According to DD-r2SCANH, C$_8$H$_6$O$_2$ (P2$_1$/c) has a calculated band gap of 5.3 eV.
According to DFT (r2SCAN), Y5C (R-3m) (+2.4% uniaxial strain along [1-100]) has an atomic volume of 29 A^3/atom.
At the r2SCAN+SOC level, La$_2$Au$_3$Al$_4$Ge (P$\bar{4}$m2) shows an atomic volume of 21 A^3/atom.
At the AM05 level, Sc$_2$NbVO$_8$ (I$\bar{4}$m2) shows a calculated band gap of 3.0 eV.
According to DFT-PBEsol, ordered CaHf$_{0.5}$Ti$_{0.5}$O$_3$ (I4/m) ([100] axis strained uniaxially by +0.8%) has a strain energy per atom of 0.435 meV atom⁻¹ and a uniaxial tensile stress (negative in compression) of 1.688 GPa.
According to PET-OMat-S (machine-learned potential), CaFeAuSi$_2$ (I$\bar{4}$m2) (remark: not the ground state) has a polycrystalline shear modulus in the Voigt-Reuss-Hill approximation of 49.71 GPa, a polycrystalline Young's modulus (Hill) of 125.5 GPa, a C$_{11}$ of 154.6 GPa, a C$_{12}$ of 33.03 GPa, a C$_{13}$ of 63.79 GPa and a C$_{33}$ of 171.2 GPa.
At the DFT (r2SCAN) level, NbCo3NiAg (R3m) (at 4 GPa) shows a relative volume variation of -1.987 %.
At the rev-vdW-DF2 level, ordered W$_{0.25}$Mo$_{0.75}$S$_{1.75}$Te$_{0.25}$ (P3m1) shows a calculated minimum direct band gap of 1.098 eV.
At the MS-B86bl level, Co$_4$AgAl$_5$ (P4/mmm) (remark: doubtful: it includes the strain energy of another functional's geometry) shows a ΔH$_f$ of -0.5 eV per atom.
At the DFT (r2SCAN) level, Sc$_2$AgGa$_2$ (P4/mbm) shows an atomic volume of 19 A^3/atom.
At the WC level, Zr6RuCd2 (P-62m) (remark: doubtful: it includes the strain energy of another functional's geometry) shows a ΔH$_f$ of -0.2 eV per atom.
At the PET-MAD-S 1.6 (machine-learned potential) level, Au8Zn2Ga (C2/m) shows a ΔH$_f$ of -0.1 eV per atom.
According to WC, MgTi$_2$C (R3m) has an atomic volume of 15 A^3/atom.
According to DFT (r2SCAN), beta-Li$_3$TaO$_4$ ([001] axis strained uniaxially by +1%) has a strain energy per atom of 0.335 meV atom⁻¹ and a uniaxial tensile stress (negative in compression) of 1.617 GPa.
At the PET-OMAD-S (machine-learned potential) level, Ni3Ti-type TiPt$_3$ shows an atomic volume of 15 A^3/atom. Measurements on TiPt3 (P-3m1) find a volume of 14.61 Å³/atom (diffraction).
At the r2SCAN+D3(BJ) level, B$_3$N$_2$P (Fmm2) shows an a-axis lattice constant of 2.703 Å, a cell parameter along the b axis of 7.100 Å, a c of 14.40 Å, a mass density of 2.196 g/cm3 and an average distance from each atom to its closest neighbor of 1.509 Å.
According to hybrid DFT (HSE06), VCrPt$_6$ (P4/mmm) has a density of states within about 0.2 eV of the Fermi energy of 0.530 states/eV per atom, a spin polarization P close to the Fermi level of 43.25 %, a polycrystalline shear modulus in the Voigt-Reuss-Hill approximation of 91.13 GPa, a polycrystalline Young's modulus (Hill) of 240.1 GPa, a C$_{11}$ of 344.7 GPa and a C$_{12}$ of 128.2 GPa.
According to PBEsol+U+SOC, LuCu$_2$As$_2$ (P$\bar{3}$m1) has a density of states within about 0.2 eV of the Fermi energy of 0.393 states/eV per atom.
According to DFT (r2SCAN), TlAlPo$_2$ (I4/mcm) ((001) plane strained biaxially by +4.5%) has a median energy of optical transitions of 3.251 eV, a strain energy per atom of 16.10 meV atom⁻¹ and an average in-plane stress (tensile positive) of 1.587 GPa.
According to Stillinger-Weber (force field), ZnCdHg$_4$S$_2$Se$_4$ (Cm) ((100) plane strained biaxially by +1.5%) has an atomic volume of 26 A^3/atom.
According to DFT-PBEsol, Zr2SnB (R-3m) (remark: doubtful) has a mean magnitude of the group velocity on the Fermi surface of 5.658 10⁵ m/s.
At the r2SCAN+rVV10 level, ScGeTe$_4$ (Cmc2$_1$) (at p = 3 GPa) shows an a-axis lattice constant of 3.876 Å, a cell parameter along the b axis of 15.35 Å, a c of 11.03 Å, a mass density of 6.360 g/cm3, an average distance from each atom to its closest neighbor of 2.727 Å and a smallest first-neighbour distance of scandium of 2.920 Å.
At the r2SCAN0 level, double perovskite Ba$_2$YSbO$_6$ (applied [110]–[001] shear of +4.5%) shows a calculated band gap of 6.9 eV.
At the DFT-PBEsol level, V$_8$CrFe$_3$ (C2/m) shows an average distance from the Fe site to its 8 nearest neighbors of 2.473 Å.